FeCo8 in I4/mmm, [110] axis strained uniaxially by +1% / HSE / theoretical electronic band gap: 0.00 eV
Rb3KZn2Pb2 in Pm / r²SCAN / unit cell dimension a: 6.905 Å / cell length b: 6.689 Å / cell parameter along the c axis: 7.190 Å / density ρ: 4.413 g/cm3 / average nearest-neighbor distance: 3.236 Å / angle β between the conventional lattice vectors a and c: 107.7 degrees
Co7PdNi2 in P3m1 / GGA-PBEsol / heat of formation: 0.04 eV atom⁻¹
Al2PN in Amm2 / r²SCAN / optical transition energy (median): 5.046 eV
PbTiAs2O8 in C2/m / HSE / strong-absorption onset (α = 10 μm⁻¹): 4.536 eV / reflectivity R(λ = 589 nm): 10.21 % / index of refraction at 589 nm: 1.939 / Im(ñ) at 589 nm: 0.000 / index of refraction at 193 nm: 2.025 / Im(ñ) at 193 nm: 0.762
4BS (Pb5SO8), +2% biaxial strain parallel to (001) / GGA-PBEsol / theoretical smallest direct gap: 2.374 eV
MgZnSSe in P2/m, 3 GPa / GGA-PBEsol / near-Fermi-level density of states (DOS, window half-width ≈ 0.2 eV): 0.169 states/eV per atom
Hg8SeTe7 in Pmm2 / GGA-PBEsol / theoretical electronic band gap: 0.00 eV
Y4PtGa3 in Imm2, 0.5 GPa / GGA-PBEsol / near-Fermi-level density of states (DOS, window half-width ≈ 0.2 eV): 0.750 states/eV per atom
Ir4Hg3Si in I4/mmm / HSE / theoretical electronic band gap: 0.00 eV
titanium ditelluride in Pa-3 / r2SCAN+D3(BJ) / cell volume per atom: 27.1 A^3/atom; vs experiment: TiTe2 (P-3m1): volume 26.76 Å³/atom (diffraction)
Mo2Co in I4/mcm / GGA-PBEsol / cell volume per atom: 13.6 A^3/atom
Mo2NiCo in P4/mmm / r2SCAN+SOC (remark: doubtful) / near-Fermi-level density of states (DOS, window half-width ≈ 0.2 eV): 0.839 states/eV per atom
RuIrNi3Al5 in P-1, P-1 configuration, 33% heteroatomic pairs / HSE (remark: doubtful: it includes the strain energy of another functional's geometry) / heat of formation: -0.65 eV atom⁻¹
Ru7Pt in P-6m2 / MACE-MPA-0 (machine-learned potential) / heat of formation: 0.02 eV atom⁻¹
CsRb3Mn2Sb4 in Amm2 / LDA (remark: doubtful) / near-Fermi-level density of states (DOS, window half-width ≈ 0.2 eV): 0.654 states/eV per atom
CaNiBr6 in R-3 / PBEsol+DMFT / theoretical electronic band gap: 0.58 eV
Zr5TaSi4 in P4/m / PET-OMAD-S (machine-learned potential) / elastic stiffness coefficient c44: 92.36 GPa / ν_VRH: 0.254 / polycrystalline longitudinal sound velocity: 5.783 km/s / polycrystalline transverse sound velocity: 3.323 km/s / Debye temperature from elastic wave velocities: 421.4 K
CaRuO4 in I41/amd / PBEsol+DMFT / long-time d-shell moment in the paramagnet (maximum over sites): 1.258 Bohr magnetons / max. instantaneous d moment: 1.947 Bohr magnetons
MgRuAl in Amm2 / r²SCAN / density ρ: 5.676 g/cm3 / average nearest-neighbor distance: 2.602 Å / unit cell dimension a: 4.249 Å / cell length b: 3.213 Å / cell parameter along the c axis: 13.06 Å / average distance from the Al site to its 10 nearest neighbors: 2.722 Å
LaLuCu2O6 in R32, 12 GPa / r2SCAN-L / cell volume per atom: 10.5 A^3/atom
MnFe3PtNi3 in Imm2, -0.5% biaxial strain parallel to (001) / PET-OMat-S (machine-learned potential) / strain energy: 0.319 meV atom⁻¹ / ⟨σ_∥⟩ (tension positive): -0.840 GPa
Y4Sb3Bi in P2/c / r²SCAN / density ρ: 6.359 g/cm3 / average nearest-neighbor distance: 3.103 Å / unit cell dimension a: 7.641 Å / cell length b: 8.821 Å / cell parameter along the c axis: 7.640 Å / angle β between the conventional lattice vectors a and c: 109.4 degrees
NaInGeS4 in I-4 / MACE-MPA-0+D3(BJ) (machine-learned potential) / lowest optical-branch frequency at the BZ center (negative for an imaginary mode): 70.56 cm⁻¹